Simulation summary

MnIn3(112) (#136) was studied in r²SCAN, where its surface energy γ equals 0.69 J/m^2.
Within r2SCAN+DMFT at 600 K with J = 0.65 eV and a fixed double counting, paramagnetic, HfMnAl (#74) (j: 0.65, double counting: fixed, bands: r2scan, kelvin: 600) is found to have an energy gap from paramagnetic DMFT of 0.0 eV, a largest PM-state long-lived site magnetic moment along one axis calculated with DMFT of 0.79 μ_B and a maximum root-mean-square z component of the instantaneous local moment in DMFT of 2.12 μ_B.
CaNbO4 (#2) was studied in HSEsol, where its formation energy from the elements equals -2.79 eV/atom.
Zr8Ru3Zn (#89) was studied in r²SCAN, where its average volume per atom equals 20.2 A^3/atom.
Ge4Te3Se (P2/c) was studied in r2SCAN+rVV10, where its average volume per atom equals 25.9 A^3/atom.
AlSiS (#166) was studied in QSGW with the vertex, where its QP energy gap at the vertex-corrected QSGW level equals 1.80 eV and its smallest direct gap in vertex-corrected quasiparticle self-consistent GW equals 2.50 eV.
Ti6InSb (#38) was studied in r²SCAN, where its calculated energy gap equals 0.00 eV.
Within r2SCAN+rVV10, K2TeS4 (#12) is found to have a total magnetic moment per atom of 0.00 μ_B/atom.
Within r2SCAN+rVV10, Ag2HgSnSe2S2(100) (#5) is found to have a surface energy γ of 0.35 J/m^2.
Within derived from r2SCAN and from the RPA on formation and cohesion (on r2SCAN's orbitals), Cs2LiGaF6 (#164) is found to have a shift in formation energy E_f on going from DFT to RPA of 0.04 eV/atom.
manganese distannide (#140) was studied in r2SCAN with spin-orbit coupling, self-consistent, where its magnetic anisotropy energy density K calculated self-consistently with r²SCAN equals -0.986 MJ/m³ and its magnetocrystalline anisotropy energy (MAE) per magnetic atom from self-consistent r²SCAN calculations equals -0.391 meV.
Within r²SCAN, AgZn2GaS4 (I-42m) is found to have a formation energy from the elements of -0.80 eV/atom.
VCr2C2 (#63) was studied in r²SCAN, where its average volume per atom equals 9.6 A^3/atom. Experiment gives it a volume of 9.27 Å³/atom (diffraction).
LiGdCl4 (#88) was studied in HSE06, where its calculated energy gap equals 5.82 eV.
Within r²SCAN, ScAu8(100) (#139) is found to have a workfunction of 4.93 eV.
Within r2SCAN+U, O'3-sodium nickel oxide is found to have a maximum local moment m_max of 0.99 μ_B, a magnetization of 0.00 T and a FM stabilisation energy against the most favourable competing order of -4 meV per magnetic atom. In experiments on NaNiO2 (C2/m), the ordered moment is 1 μB (monoclinic Jahn-Teller distorted layered structure, powder, for Ni, neutron diffraction).